| Crystal | Space group | Functional | Atomic volume [Å^3/atom] | measured |
|---|---|---|---|---|
| orthorhombic VCu3Se2S2 | Cmm2 | PET-OMat-S (machine-learned potential) | 20.9 | - |
| ZrW2TiC4 | C2/m | PET-OMAD-S (machine-learned potential) | 10.7 | - |
| silicon-I | - | revPBE | 20.7 | volume 20.02 Å³/atom (diffraction) |
| rhombohedral Sn2RbKO3 | R-3m | MACE-MPA-0 (machine-learned potential) | 24.5 | - |
| rhombohedral GaInNAs | R3m | PET-MAD-S 1.6 (machine-learned potential) | 19.0 | - |
| tetragonal Ru2SrAs2 | I4/mmm | DFT (r2SCAN) | 19.9 | - |
| monoclinic NiW2TiGe8 | Pm | PET-OMat-S (machine-learned potential) | 16.3 | - |
| Ag5Bi | R32 | DFT (LDA) | 17.9 | - |